Computed values

With SevenNet-l3i5 (machine-learned potential), we obtain for Mo3TlTe3 [P63/m] a mean atomic volume of 27.2 Å^3/atom. In the lab, it shows a volume of 25.20 Å³/atom (diffraction).